First-principles data

| Compound | Symmetry | System | Theory | Remark | Result | expt. |
|---|---|---|---|---|---|---|
| Rb2HgSnTe4 | I-42m | - | PBEsol | - | elastic stiffness c33 40.90 GPa; elastic stiffness c44 5.37 GPa; ν (Hill average) 0.297; longitudinal wave velocity of the polycrystalline aggregate 2.190 km s⁻¹; polycrystalline shear wave velocity 1.176 km s⁻¹; θ$_{D}$ from elastic constants 119.3 K | - |
| Rb$_{4}$OBr$_{2}$ | I4/mmm | - | PBEsol | - | volume per atom 35.6 Å³/atom | volume = 36.52 Å³/atom (diffraction) |
| SrBa$_{3}$S$_{4}$ (strontium barium sulfide) | R-3m | - | PBEsol | - | minimum optical phonon frequency ω$_{min}$ at the Γ point (imaginary modes negative) 55.81 cm-1; mean electronic dielectric constant ε$_{∞}$ 4.983; mean long-wavelength refractive index 2.232; refractive index difference n$_{e}$ − n$_{o}$ 0.003 | - |
| LaYNi$_{4}$In$_{2}$ intermetallic | P-6m2 | - | LDA | - | volume per atom 17.5 Å³/atom | - |
| BaSO4 | I41/amd | - | EV93 | - | mean electronic dielectric constant ε$_{∞}$ 2.606; mean long-wavelength refractive index 1.614; refractive index difference n$_{e}$ − n$_{o}$ 0.097 | BaSO4 (baryte, Pnma): refractive index = 1.648 (at 589.3 nm), size of the birefringence = 0.012 (single crystal, at 589 nm) |
| Ga2TeS | R3m | - | r2SCAN | - | electronic DOS in a window of about ±0.2 eV centered on the Fermi energy 0.221 states/eV per atom; mean Fermi velocity ⟨v$_{F}$⟩ 7.216 10⁵ m/s | - |
| TiSi2C3 | P3m1 | on the lattice of TaSi2C3 | HSE06 | without LO-TO splitting | highest Γ-point phonon frequency 801 cm-1 | - |
| SrBaSb$_{2}$O$_{4}$Cl$_{2}$ | Amm2 | - | LDA | doubtful: it includes the strain energy of another functional's geometry | heat of formation -2.41 eV atom⁻¹ | - |
| InAlMo$_{2}$O$_{8}$ (indium aluminum molybdenum oxide) | P-3m1 | - | r2SCAN | - | calculated E$_{g}$^dir 3.443 eV | - |
| PbCdAgNaO$_{4}$ | I-4 | - | r2SCAN | - | electronic DOS in a window of about ±0.2 eV centered on the Fermi energy 0.267 states/eV per atom | - |
| TiZrHf$_{2}$S$_{4}$Se$_{4}$ | C2/m | - | rVV10 | - | heat of formation -1.43 eV atom⁻¹ | - |
| Li$_{3}$Lu$_{2}$ScSe$_{6}$ (lithium lutetium scandium selenide) | P-31m | - | mBJ | - | conduction-band effective mass 0.75 mₑ | - |
| Sc$_{2}$Te$_{2}$Se | Cc | - | HSE06 | - | cell length a 12.30 Å; unit-cell parameter b 7.094 Å; c-axis lattice parameter 7.721 Å; mass density 4.990 g cm⁻³; mean distance to the closest neighbouring atom 2.774 Å; β (conventional cell) 123.1 ° | - |
| α′-Ga$_{2}$S$_{3}$ | Cc | - | r2SCAN | - | heat of formation -0.84 eV atom⁻¹ | formation enthalpy = -516 kJ/mol, or -1.07 eV/atom (298 K, thermochemical tables) |
| AlBNP | P3m1 | -1% uniaxial strain along [1-100] | DD-PBE0 | - | calculated bandgap 1.99 eV | - |
| Hf$_{2}$N (hafnium nitride) | P-3m1 | - | BEEF-vdW | - | basal-plane ρλ 11.96 10⁻¹⁶ Ω m²; product of resistivity and electron mean free path along the c direction 10.01 10⁻¹⁶ Ω m² | - |
| Ti6AlGaC2 | Fm-3m | - | LDA | - | heat of formation -0.66 eV atom⁻¹ | - |
| ZrNi6Al | P4/mmm | - | EAM (force field) | - | volume per atom 12.5 Å³/atom | - |
| LaHTeSe | Pm | - | r2SCAN | - | conduction-band effective mass 1.17 mₑ | - |
| CuLi$_{4}$NBrCl | Imm2 | -1% biaxial strain in the (010) plane | WC | - | total energy per atom referenced to zero strain 1.181 meV/atom; avg. in-plane stress (+ = tension) -1.177 GPa | - |
| Sr4HfPbO8 | P2/m | +2.25% shear strain between [001] and [010] | r2SCAN | without LO-TO splitting | highest Γ-point phonon frequency 630 cm-1 | - |
| CaZn$_{2}$Ga$_{3}$ intermetallic | P6/mmm | - | HSE06 | - | heat of formation -0.21 eV atom⁻¹ | - |
| Zr$_{2}$MoSi$_{6}$ (zirconium molybdenum silicide) | C222 | - | HSE06 | - | calculated bandgap 0.00 eV | - |
| Li$_{2}$CdI$_{4}$ (lithium cadmium iodide) | P-42m | +2.4% biaxial strain in the (001) plane, other dimensions held | LDA | - | total energy per atom referenced to zero strain 3.631 meV/atom; avg. in-plane stress (+ = tension) 0.678 GPa | - |